* ordered CdSe0.5S0.5 in Cmmm, orthorhombic: B1WC calculated energy gap 1.91 eV
* VInO4-V, Hg dopant on an In site (Hg(In)), 1 in 4: r²SCAN+rVV10 energy of substitution 5.14 eV
* post-perovskite MgGeO3 in Cmcm, orthorhombic, Pb dopant on a Ge site (PbGe), 1 in 6: r²SCAN+rVV10 calculated maximum gap around the Fermi energy 2.567 eV, calculated HOMO-LUMO gap 2.567 eV; vs lab value: undoped MgGeO3 (Pbca): optical gap 5.68 eV (polycrystal, 295 K, diffuse reflectance)
* AgAuScY in F-43m, cubic, (110) surface, 9.8 Å film: hybrid DFT (HSE06) calculated energy gap 0.00 eV
* Mg2SeTe in R-3m: DFT (r2SCAN) lattice parameter a 4.041 angstrom, lattice parameter c 19.82 angstrom
* VAgCs2S4 in Fddd, orthorhombic, (010) surface, 10.5 Å film: HISS calculated direct gap Eg,dir 2.165 eV
* RbIF, (101) film, about 8 Å thick (on the ordered crystal's own axes): DFT (r2SCAN) ionization potential (IP) 4.43 eV
* GaIn3Se2S2 in P3m1, trigonal, neutral In vacancy (VIn) (site 2 of 6), 48-atom cell: HSE06+D3(BJ) (remark: doubtful) net spin magnetic moment per cell 1 Bohr magnetons
* ZnCuOS in P3m1, trigonal: MACE-MPA-0 (machine-learned potential) shear modulus (VRH average) 23.78 GPa, Hill-averaged Young's modulus 64.26 GPa, elastic stiffness coefficient c11 103.0 GPa, elastic stiffness coefficient c12 57.70 GPa, elastic stiffness coefficient c13 50.75 GPa, elastic stiffness coefficient c33 124.3 GPa
* Fe5Al8 in I-43m, Au substituting for Al (12-fold site), 1 in 16: DFT (PBEsol) (remark: doubtful) net spin magnetic moment per cell 15.27 Bohr magnetons
* CrB-type NbB in Cmcm, orthorhombic, (100) surface, 6.6 Å film: optB88-vdW (remark: doubtful: it includes the strain energy of another functional's geometry) γ_surf 3.88 J/m²
* LaAu2Ag2 in I4/mmm, (101) surface, 11.5 Å film: optB88-vdW work function 4.22 eV